Benchmark for K2NaBP2 (C2/m)

Volume
- calculated, HSE06 hybrid DFT: 27.31 Å³/atom
- calculated, r2SCAN+rVV10: 26.56 Å³/atom
- calculated, DFT (PBEsol): 26.32 Å³/atom
- calculated, DFT-LDA: 24.97 Å³/atom
- calculated, DFT (PBE): 27.65 Å³/atom
- calculated, r2SCAN meta-GGA: 27.1 Å³/atom
- calculated, AM05: 27.23 Å³/atom
- calculated, MACE-MPA-0 (machine-learned potential): 26.8 Å³/atom
- calculated, SOGGA: 26.24 Å³/atom
- calculated, HSE06+D3: 25.26 Å³/atom
- experiment: 27.16 Å³/atom (diffraction)